DFT results

| Crystal | Space group | Case | Method | Remark | Result | experiment |
|---|---|---|---|---|---|---|
| Sc$_{3}$Rh$_{2}$Pt | P4/mmm | - | LDA | doubtful | density of states within about 0.2 eV of the Fermi level 0.488 states/eV per atom | - |
| MoRu$_{6}$Co$_{3}$ | P3m1 | under biaxial strain of +3% in the (10-10) plane, other dimensions fixed | SevenNet-l3i5 (machine-learned potential) | - | energy relative to the unstrained cell 38.14 meV/atom; mean in-plane stress, positive in tension 13.98 GPa | - |
| Cs2RhCl4IBr | I4mm | - | PBEsol | - | net magnetic moment 0.11 μB per atom | - |
| Cu2Se | Pn-3m | - | PBEsol | - | elastic constant C11 60.60 GPa; elastic constant C12 59.74 GPa; elastic constant C44 -1.32 GPa | - |
| C$_{4}$HClN$_{2}$S$_{2}$ | P2$_{1}$/c | at a pressure of 0.5 GPa | rVV10 | - | volume 15.4 Å³ per atom | C4HClN2S2 (P21/c) at ambient pressure: volume = 16.40 Å³/atom (100 K, diffraction) |
| CoCuAl6 | P-6m2 | - | PBEsol | - | volume 14.5 Å³ per atom | - |
| Cs$_{6}$TeSO$_{8}$F$_{2}$ | F-43m | - | LAK | - | calculated smallest direct gap 3.022 eV | - |
| Au$_{2}$CuGe$_{4}$ | R-3m | - | BEEF-vdW | - | volume 20.0 Å³ per atom | - |
| C14H24Pb2 | C2/m | - | HSE06+BSE | - | binding energy of the lowest direct exciton 2.109 eV; energy of the lowest bright exciton 4.540 eV; refractive index at 589 nm with excitons 1.796 | - |
| LiCN | Pnma | +1.2% shear strain between [001] and [010] | HSE06 | doubtful | hole mass (harmonic mean over directions) 4.559 m_e | - |
| MnFe$_{2}$CoNi$_{2}$ | Pmmm | - | PBEsol | doubtful | density of states within about 0.2 eV of the Fermi level 1.119 states/eV per atom | - |
| Na$_{2}$Ba$_{2}$UO$_{2}$S$_{4}$ | P-1 | +3.6% strain applied along the [001] axis | DD-r2SCANH | - | calculated band gap 3.28 eV | - |
| Zr$_{3}$S$_{2}$Se$_{2}$Te$_{2}$ | P-3m1 | biaxially strained by -1% in the (0001) plane | r2SCAN+D3(BJ) | - | density of states within about 0.2 eV of the Fermi level 0.174 states/eV per atom; energy relative to the unstrained cell 1.998 meV/atom; mean in-plane stress, positive in tension -1.201 GPa | - |
| RbNaIrF6 | P312 | - | SevenNet-0 (machine-learned potential) | - | volume 19.1 Å³ per atom | - |
| NaUO$_{3}$ | Pm-3m | - | PBEsol+SOC | - | net magnetic moment 0.16 μB per atom | - |
| Ru2IrCo3Ni2 | Pmmm | +0.75% biaxial strain in the (001) plane | PBEsol | - | net magnetic moment 0.71 μB per atom | - |
| CuAlS$_{2}$ | P4$_{2}$/m | in the CuAlSe$_{2}$ lattice | PBEsol | - | mean electron effective mass 0.64 electron masses | unstrained CuAlS2 (I-42d): electron mass = 0.12 m_e (single crystal, exciton reflectivity analysis) |
| Cd8SeTe7 | Pmm2 | - | LDA | - | calculated smallest direct gap 0.330 eV | - |
| TaNiGe | Imm2 | - | SevenNet-0 (machine-learned potential) | without LO-TO splitting | highest zone-center phonon frequency 281 cm⁻¹ | - |
| CsHg2TlTe4 | I222 | - | TM | - | volume 39.2 Å³ per atom | - |
| Mn$_{2}$HfMoO$_{8}$ | Cmmm | - | PBEsol | - | volume 10.4 Å³ per atom | - |
| MnNi8Cu2 | C2/m | - | HSE06 | - | net magnetic moment 0.94 μB per atom | - |
| Ta$_{2}$V$_{2}$CrRh | P-1 | - | HSE06 | - | density of states within about 0.4 eV of the Fermi level 0.464 states/eV per atom | - |
| ScPtCuTl | F-43m | - | vdW-DF3-opt1 | - | volume 17.2 Å³ per atom | - |
| VNi | P4/mmm | +1% strain applied along the [001] axis | MACE-MPA-0 (machine-learned potential) | - | energy relative to the unstrained cell 0.964 meV/atom; uniaxial stress, positive in tension 2.571 GPa | - |
| Sn$_{2}$N$_{2}$BrI | Pmm2 | - | LDA | - | mean electron effective mass 0.13 electron masses | - |
| In$_{3}$PAs$_{2}$ | Imm2 | - | r2SCAN | - | volume 27.5 Å³ per atom | - |
| ordered Ga$_{0.5}$Al$_{0.5}$S | I4/mcm | - | LDA | - | formation energy -0.83 eV per atom | - |
| RuO2 | P42/mnm | - | r2SCAN | - | volume 10.4 Å³ per atom | volume = 10.45 Å³/atom (diffraction) |
| Hg$_{3}$Mg$_{5}$S$_{7}$Se | P3m1 | - | PBE0@PBE | - | calculated smallest direct gap 2.202 eV | - |
| GaCoF$_{6}$ | R-3 | -1.5% strain applied along the [0001] axis | r2SCAN | - | volume 11.6 Å³ per atom | - |
| Ti$_{2}$Ru$_{7}$ | Fmmm | +1% strain applied along the [001] axis | PBEsol | - | volume 14.4 Å³ per atom | - |